As measured, unstrained SiS2 (bulk chain structure of edge-sharing tetrahedra, Ibam) has a highest zone-centre phonon of 630 cm⁻¹ (Raman). We ran DFT-r2SCAN on tetragonal silicon(IV) sulfide (+0.8% biaxial strain in the (001) plane) (remark: without LO-TO splitting) and found that its highest zone-center phonon is 546 cm-1.